Crystal, Space group, Theory, Average volume per atom [Å³/atom], measured
CuTi, P3m1, EAM (force field), 15.3, CuTi (P4/mmm): volume 14.08 Å³/atom (diffraction)
InB5Al2N8, I-4m2, PBEsol, 8.1, -